{"compound": "ε-FeSi-type nickel monosilicide", "method": "PBEsol", "remark": "without LO-TO splitting", "highest zone-center phonon [cm⁻¹]": 386, "experimental value": "NiSi (Pnma): highest zone-centre phonon 398 cm⁻¹ (film, Raman scattering at room temperature)"}
{"compound": "ScGaAlN₃", "space_group": "P3m1, #156", "method": "MACE-MPA-0 (machine-learned potential)", "bulk modulus [GPa]": 225}
{"compound": "BiSb₃S₃Te₃", "system": "two-dimensional crystal, biaxial strain ε∥ = +3%", "method": "PBE", "theoretical band gap [eV]": 0.56}
{"compound": "LiWO₃", "space_group": "R3̄c, #167", "system": "keeping the LiOsO₃ lattice", "method": "HSE06", "theoretical band gap [eV]": 0.00}
{"compound": "SnSi₅C₆", "space_group": "P3m1, #156", "system": "(0001) biaxial strain, ε∥ = +2.4%, ε⊥ = 0", "method": "GFN1-xTB (tight binding)", "electron effective mass [electron masses]": 0.81}
{"compound": "Zr₅TiN₆", "space_group": "C2/m, #12", "system": "uniaxially strained by +4.5% along [001], zero transverse strain", "method": "PBEsol", "mean distance to the nearest neighbour [Å]": 2.257, "shortest distance from N to its first shell of neighbours [Å]": 2.257, "longest distance from N to its first shell of neighbours [Å]": 2.380}
{"compound": "In₃P₂As", "space_group": "Pmm2, #25", "system": "(001)-plane biaxial strain: +1%", "method": "GFN1-xTB (tight binding)", "energy relative to the unstrained cell [meV/atom]": 1.027, "mean in-plane stress, positive in tension [GPa]": 0.622}
{"compound": "Ga₄AsP₃", "space_group": "P4̄3m, #215", "method": "PBE", "lattice constant a [Å]": 5.563, "density [g/cm³]": 4.308, "mean distance to the nearest neighbour [Å]": 2.402, "shortest distance from As to its first shell of neighbours [Å]": 2.452, "longest distance from As to its first shell of neighbours [Å]": 2.452}
{"compound": "CaHfFe₄", "space_group": "F4̄3m, #216", "method": "PBE", "density of states within about 0.2 eV of the Fermi level [states/eV per atom]": 0.791, "spin polarisation near the Fermi level [%]": 22.27, "largest spin moment on one atom [μB]": 1.684}
{"compound": "Ga₂PN", "space_group": "P4̄m2, #115", "system": "pressurized to 8 GPa", "method": "PBE", "volume [Å³ per atom]": 15.0}
{"compound": "ZnAl₂SiO₆", "space_group": "P3̄m1, #164", "method": "HSE06@PBE", "theoretical smallest direct gap [eV]": 2.587}
{"compound": "BaSrZrNbO₆", "space_group": "F4̄3m, #216", "method": "r²SCAN", "formation energy [eV per atom]": -3.37}
{"compound": "W₆Mn₁₁B₅", "space_group": "C2/m, #12", "method": "PBE", "magnetic moment [μB per atom]": 0.04}
{"compound": "Ba2TiZrO6", "space_group": "P4/mmm", "system": "+2% uniaxial strain along [100]", "method": "HSE06+D3(BJ)", "theoretical band gap [eV]": 3.64, "experimental value": "unstrained Ba2TiZrO6 (alloy, Pm-3m): band gap 3.3 eV (diffuse reflectance)"}
{"compound": "Ba₃ZrTi₂O₉", "space_group": "Pmm2, #25", "system": "+1% [001] uniaxial strain", "method": "rigid-ion Morse (force field)", "remark": "doubtful", "volume [Å³ per atom]": 13.6}
{"compound": "Ta₃NiSi₄", "space_group": "Pm, #6", "method": "PET-OMat-S (machine-learned potential)", "lowest optical phonon at the zone centre (negative if imaginary) [cm⁻¹]": 95.68}